Calculated properties

| Crystal | Symmetry | Case | Theory | Remark | Calculated bandgap [eV] | measured |
|---|---|---|---|---|---|---|
| IrCo3Ni | Imm2, no. 44 | (010) in-plane biaxial strain of +1% | hybrid DFT (HSE06) | - | 0.00 | - |
| SrTa2O6 (strontium metatantalate) | P-31m, no. 162 | - | hybrid DFT (HSE06) | - | 6.04 | SrTa2O6 (phase not stated): band gap 4.4 eV (powder) |
| ordered GeSe0.5Te0.5 | - | free-standing 2D crystal, in-plane εxx = εyy = +0.75% | N12-SX | doubtful: it relaxed to a cell whose proportions differ from the given one's by over 8% | 1.36 | - |
| B2S2O9 | C2, no. 5 | - | MS1 | - | 8.06 | - |
| Hf5IrGa2 | I4/mmm, no. 139 | - | hybrid DFT (HSE06) | - | 0.00 | - |
| Sr2HfTiSe6 | P4mm, no. 99 | - | DFT (LDA) | - | 0.00 | - |
| Ca4Mg2As2BiSb | Cm | - | PBE0 | - | 2.26 | - |
| CoC6N6H3 (hexacyanocobaltic acid) | P-31m, no. 162 | - | DD-RSH-CAM | - | 9.66 | - |
| MgLa2CoC | P4/mmm, no. 123 | at 4 GPa | DFT (PBEsol) | - | 0.00 | - |
| BaSrFe2O6 | P4/mmm | - | OFR2 | - | 0.00 | - |
| RhGa | P2_13, no. 198 | (001) in-plane biaxial strain of +2% | rSCAN | - | 0.00 | - |
| Co (cobalt) | Im-3m, no. 229 | - | r²SCAN+SOC | - | 0.00 | Co (P63/mmc): band gap 0 eV (a metal, no gap) |
| Bi4S3 | R-3m, no. 166 | - | HSE06+D3(BJ) | - | 0.00 | - |
| C2F6Hg2O6S2 | P-1, no. 2 | at 6 GPa | DFT (LDA) | - | 3.36 | - |
| In2Ga3Al2P7 | R3m | +1.5% uniaxial strain along [1-100], other dimensions held | DFT (PBEsol) | - | 0.94 | - |
| VMoO5 | P4/n | - | hybrid DFT (HSE06) | - | 2.44 | optical gap 0.9 eV (direct allowed extrapolation, lower of two edges, photoacoustic spectroscopy) |
| Zn2Cd3S3Te2 | R3m, no. 160 | - | hybrid DFT (HSE06) | - | 0.74 | - |
| Ga6Al2Se5S3 | P3m1 | - | DD-RSH-CAM | - | 2.13 | - |
| Mn2AuCuN | P4/mmm, no. 123 | - | hybrid DFT (HSE06) | - | 0.00 | - |
| La2RhIn4Ge2 | I4/mmm, no. 139 | using the La2RhAl4Ge2 cell parameters | hybrid DFT (HSE06) | - | 0.00 | - |
| Pb3HfMn2O9 | P-3m1 | - | hybrid DFT (HSE06) | - | 2.35 | - |
| γ-Nb4N3 | I4/mmm | -1.5% uniaxial strain along [110] | DFT (PBEsol) | - | 0.00 | unstrained Nb4N3 (tetragonal, I4/mmm): band gap 0 eV (a metal, no gap) |
| CaInCl3 | R3m | - | DD-RSH-CAM | - | 6.04 | - |
| Mg4ZrAg5 | P4/mmm, no. 123 | - | N12-SX | - | 0.00 | - |